Crystal & Symmetry & System & Functional & Result & observed \\
\hline
rhombohedral GaIn$_{3}$Sc$_{3}$N$_{7}$ & R3m, #160 & +1% (0001) biaxial strain & HSE06 hybrid DFT & calculated smallest direct gap 2.070 eV & - \\
monoclinic Ga$_{2}$O$_{3}$ & - & -2.4% (100) biaxial strain & B3PW91 & calculated smallest direct gap 4.543 eV & unstrained Ga2O3 (β, C2/m): smallest direct gap 4.9 eV (ARPES) \\
YMoN3 & Ama2 & +1.5% biaxial strain in the (010) plane & AM05 & calculated smallest direct gap 1.170 eV & - \\
tetragonal PbF$_{4}$ & I4/mmm, #139 & +1.5% (001) biaxial strain, out-of-plane dimension fixed & HSE06@PBE & calculated smallest direct gap 4.067 eV & - \\
tetragonal HfO$_{2}$ & P4$_{2}$/nmc, #137 & ε = +4.5% along [001], all other strain components zero & DD-RSH-CAM & calculated smallest direct gap 7.483 eV & unstrained HfO2 (monoclinic, P21/c): smallest direct gap 5.61 eV (powder, 300 K, diffuse reflectance) \\
tetragonal LiNaRb$_{2}$S$_{2}$ & P-4m2, #115 & - & HSE06 hybrid DFT & calculated smallest direct gap 3.812 eV & - \\
rocksaline MoMgN$_{2}$ & - & - & TPSSh & calculated smallest direct gap 2.193 eV & - \\
BaSrAsI & R3m & +1.6% biaxial strain in the (11-20) plane & HSE06 hybrid DFT & calculated smallest direct gap 2.096 eV; elastic strain energy 3.116 meV/atom; average in-plane stress (tensile positive) 0.777 GPa & - \\
monoclinic V$_{2}$CaO$_{6}$ & C2/m, #12 & - & DD-PBE0+SOC & calculated smallest direct gap 5.605 eV & - \\
orthorhombic ThCa$_{2}$S$_{4}$ & Cmmm, #65 & - & PBE0+SOC & calculated smallest direct gap 4.170 eV & - \\
trigonal Hf$_{2}$N$_{2}$Se & P-3m1, #164 & - & LC-ωPBE & calculated smallest direct gap 7.480 eV & - \\
w-BN & - & - & TPSS & calculated smallest direct gap 8.643 eV & BN (hexagonal layered, P63/mmc): smallest direct gap 6.36 eV (film, 300 K, photocurrent excitation spectroscopy) \\
GaAl2BN4 & I-4 & at 4 GPa & HSE06 hybrid DFT & calculated smallest direct gap 4.375 eV & - \\
orthorhombic AlGa$_{3}$PSb$_{3}$ & Amm2, #38 & with the lattice vectors of Ga$_{3}$AlPAs$_{3}$ & HISS & calculated smallest direct gap 0.887 eV & - \\
monoclinic Al$_{2}$InScN$_{4}$ & C2/m, #12 & - & r2SCAN meta-GGA & calculated smallest direct gap 2.493 eV & - \\
HfZr3S3Se5 & P3m1 & - & HISS & calculated smallest direct gap 2.099 eV & - \\